First-principles data

Calculations on Mn₂Fe₃Ni₅ [P2/m] (biaxial ε_∥ = -1.5%, (001) plane) with MACE-MPA-0 (machine-learned potential) yield a volume of 11.3 A^3/atom.
With HSE06 hybrid DFT, we obtain for YGaN₂ [P3m1] (biaxial ε_∥ = +2.4%, (0001) plane) (remark: doubtful: it includes the strain energy of another functional's geometry) an elastic strain energy of 7.324 meV/atom.
Calculations on NaLi₂CuTiSe₄ [P-42m] with DFT (PBE) (remark: doubtful) yield a reciprocal of the direction-averaged inverse hole effective mass of 1.528 m_0.
With DFT (PBEsol), we obtain for ordered Zr₀.₇₅Ti₀.₂₅PtSi [Pm] (biaxial ε_∥ = +1%, (001) plane) an elastic strain energy of 3.462 meV/atom and an average in-plane stress (σ_xx + σ_yy)/2 (tensile > 0) of 3.489 GPa.
With DFT-LDA, we obtain for Ni6Si2Ge [P-6] (at 20 GPa) a volume of 9.8 A^3/atom.
Calculations on LaScB₄C₄ [P4/m] with DFT (PBE) yield a heat of formation of -0.38 eV/atom.
Calculations on Pd₂PtCo₃O₆ [C2/m] (biaxial ε_∥ = +1.5%, (010) plane) with DFT (PBEsol) yield a volume of 10.3 A^3/atom.
Calculations on VMoH [Cm] with DFT (PBEsol) yield a heat of formation of -0.15 eV/atom.
With DFT (PBEsol), we obtain for InGa₃Al₂P₆ [P-4m2] a reciprocal of the direction-averaged inverse hole effective mass of 0.256 m_0, a polycrystalline shear modulus in the Voigt-Reuss-Hill approximation of 46.03 GPa, an isotropic Young's modulus in the Voigt–Reuss–Hill (VRH) scheme of 116.3 GPa, a C11 of 152.7 GPa and a C12 of 32.48 GPa.
Calculations on Y₃Si₆N₁₁ [P4bm] with r2SCAN meta-GGA (remark: doubtful) yield an average electron effective mass of 1.98 m_0.
With r2SCAN meta-GGA, we obtain for TiO [Pm-3m] (remark: doubtful: it includes the strain energy of another functional's geometry) a heat of formation of -2.66 eV/atom. Measurements on TiO (phase not stated) find a formation enthalpy of -518.4 kJ/mol (298 K).
With DFT (PBEsol), we obtain for Tl₂Ga₂SbBi₃ [Pm] (biaxial ε_∥ = -1.2%, (001) plane) a d_max from Ga to its first coordination shell of 3.044 angstrom and a relative change in the (001) interplanar spacing of 1.548 %.
Calculations on GeSiCSn [R3m] with DFT-LDA yield a mean density of states in a window of roughly ±0.2 eV centred on E_F of 0.195 states/eV per atom.
With DFT (PBE), we obtain for KCuH3 [Pm-3m] a heat of formation of 0.05 eV/atom.
With DFT-LDA, we obtain for CuI [P4/nmm] ([110] axis strained uniaxially by -1%) a volume of 24.5 A^3/atom. When unstrained CuI (F-43m) is measured, the volume is 29.08 Å³/atom (diffraction).
Calculations on CsLuSn₂O₆ [I-42m] with SevenNet-l3i5 (machine-learned potential) yield a heat of formation of -1.88 eV/atom.